Calculated properties

K4ZnW3O12 (P-1)
functional: r2SCAN meta-GGA
average volume per atom: 17.7 Å^3/atom
experimental value: volume 17.56 Å³/atom (diffraction)

cubic K$_2$SiCl$_6$ (Fm-3m)
functional: r2SCAN+rVV10
average volume per atom: 24.1 Å^3/atom

Ti2Ni2Zn (P4/mbm)
functional: r2SCAN meta-GGA
average volume per atom: 13.6 Å^3/atom

triclinic Rb$_3$TiF$_6$ (P-1)
functional: r2SCAN+U
average volume per atom: 18.8 Å^3/atom

hexagonal Cs$_6$BaO$_4$ (P6$_3$mc)
functional: r2SCAN+rVV10
average volume per atom: 27.6 Å^3/atom

orthorhombic La$_7$Co$_2$In$_2$ (Cmmm)
functional: r2SCAN meta-GGA
average volume per atom: 31.3 Å^3/atom

rhombohedral RaRhF$_6$ (R-3m)
functional: r2SCAN meta-GGA
average volume per atom: 15.3 Å^3/atom

hexagonal close-packed elemental tin
functional: r2SCAN meta-GGA
average volume per atom: 27.0 Å^3/atom
experimental value: Sn (I41/amd): volume 27.06 Å³/atom (298 K, diffraction)